Simulation summary

Compound & Space group & System & Theory & Remark & Theoretical bandgap [eV] & lab value \\
\hline
2H delafossite GaCuO$_{2}$ & - & - & HSE & - & 2.5 & GaCuO2 (phase not stated): optical gap 3.6 eV (direct absorption edge, at F and L points) \\
EuFeTi2O6 & Fm-3m & at 12 GPa & GGA-PBEsol & - & 0.0 & - \\
CdAs & Pbca, #61 & - & PBE+D3 & - & 0.1 & - \\
Zr$_{2}$BaSrO$_{6}$ & P4/mmm, #123 & - & HSE06@PBE & - & 5.1 & - \\
AlIn$_{6}$As$_{3}$Sb$_{4}$ & Cm, #8 & at 0.5 gigapascals & GGA-PBE & - & 0.0 & - \\
Rh2P & Fm-3m & - & r²SCAN & - & 0.0 & band gap 0 eV (C1, a metal, no gap) \\
Zn$_{4}$MgO$_{5}$ & R3m, #160 & under biaxial strain of +3% in the (0001) plane & GGA-PBEsol & - & 1.0 & Mg0.2Zn0.8O (wurtzite, P63mc): band gap 3.58 eV (film, 300 K, UV-Vis transmittance and reflectance) \\
GaBAs2 & P-4m2 & - & HSE06@PBE & - & 1.1 & - \\
Si$_{5}$Ge$_{7}$ & Cm, #8 & at 3 gigapascals & HSE06@PBE & - & 0.8 & - \\
Ga2TeSe & P-6m2 & -1.2% biaxial strain in the (0001) plane & HSE & - & 1.1 & GaTe0.5Se0.5 (alloy, monoclinic, C2/m): band gap 1.8 eV (nanostructure, photoluminescence) \\
CrMo$_{2}$TiB$_{4}$ & Amm2, #38 & under biaxial strain of -2% in the (100) plane & GGA-PBE & - & 0.0 & - \\
Al$_{2}$GaScN$_{4}$ & Cm, #8 & under biaxial strain of +0.8% in the (010) plane & GGA-PBE & - & 2.8 & - \\
NbTi$_{4}$N$_{5}$ & R$\bar{3}$m, #166 & +1.6% [0001] uniaxial strain & r²SCAN & - & 0.0 & - \\
Mg$_{2}$GeSiO$_{6}$ & R3, #146 & under biaxial strain of -1.2% in the (0001) plane & r2SCAN+D3(BJ) & - & 5.7 & - \\
MgZnO2 & P3m1 & +1.5% shear strain between [1-100] and [11-20] & DFT-LDA & - & 1.6 & Mg0.5Zn0.5O (alloy): band gap 4.5 eV (film) \\
SiO$_{2}$ & I4$_{1}$/amd, #141 & - & DFT-LDA & - & 6.3 & SiO2 (amorphous): band gap 8.9 eV (approximate) \\
MoWSSe$_{3}$ & P3m1, #156 & uniaxially strained by +2% along [11$\bar{2}$0], zero transverse strain & GW (G₀W₀@LDA) & doubtful & 1.0 & - \\
AlIn$_{3}$O$_{6}$ & R3, #146 & under biaxial strain of -1.6% in the (0001) plane & RPBE & - & 2.2 & - \\
Ni4AlSi & P-6m2 & on the lattice of Ni4InSi & revTPSS & - & 0.0 & - \\
WRuCN & P6$_{3}$mc, #186 & - & LAK & - & 0.0 & - \\
HfZr2TiO8 & I-4 & +3% biaxial strain in the (001) plane & SCAN & - & 3.6 & - \\
BiCsF$_{4}$ & R$\bar{3}$m, #166 & at 6 gigapascals & HSE06@PBE & - & 6.1 & - \\
ZrSrO$_{3}$ & P4mm, #99 & - & GGA-PBE & - & 3.4 & - \\
Be2InN2Cl & P-6m2 & - & HSE & - & 1.9 & - \\